Calculations on the V_Mg (q = 0) defect in EuMg2Sb2 (P-3m1) (30-atom cell, μi = μi(pure element)) with DFT-r2SCAN yield a defect formation energy of 1.63 eV.
Calculations on the N_i (q = 0) defect in Mg14AgIn (P4/mmm) (32 atoms/cell) with r2SCAN-L yield a density of states within about 0.4 eV of the Fermi energy of 0.402 states/eV per atom.
Calculations on the (110) surface of KTaN2 (I-42d) (6.1 Å film) with r2SCAN+rVV10 yield a specific surface energy of 1.97 J m-2.
Calculations on the Sn_Al defect in NiAs-type AlAs (P63/mmc) (1 of 18 replaced) with DFT-HSE06 yield an energy of substitution of 1.16 eV.
Calculations on a neutral Ag vacancy (10-fold site) in Au8Ag3Ga2 (Cmmm) (26-atom cell) with DFT-r2SCAN yield a density of states within about 0.4 eV of the Fermi energy of 0.289 states/eV per atom.
With PBEsol+DMFT, we obtain for the Fe_Ir defect in IrCoSi (P4/nmm) (1 of 8 replaced) a largest lasting magnetic moment of any d shell in the paramagnetic regime of 2.198 μ_B and a maximum equal-time d-shell moment of 2.493 μ_B.
In the lab, AuPb3 (I-42m) shows a formation enthalpy of -6.399 kJ/mol (298 K, drop solution calorimetry in liquid lead). With DFT-HSE06, we obtain for AuPb3 (I-42m) (remark: doubtful: it includes the strain energy of another functional's geometry) an E_f of -0.05 eV per atom.
With DFT-PBEsol, we obtain for SnGe6Si (I-4) a power reflection coefficient at 589 nm of 45.99 %, a refractive index at a wavelength of 589 nm of 4.362, a k at 589 nm of 1.886, a refractive index at a wavelength of 193 nm of 0.713, a k at 193 nm of 2.452 and a lowest photon energy hν with α ≥ 10 μm⁻¹ of 1.228 eV.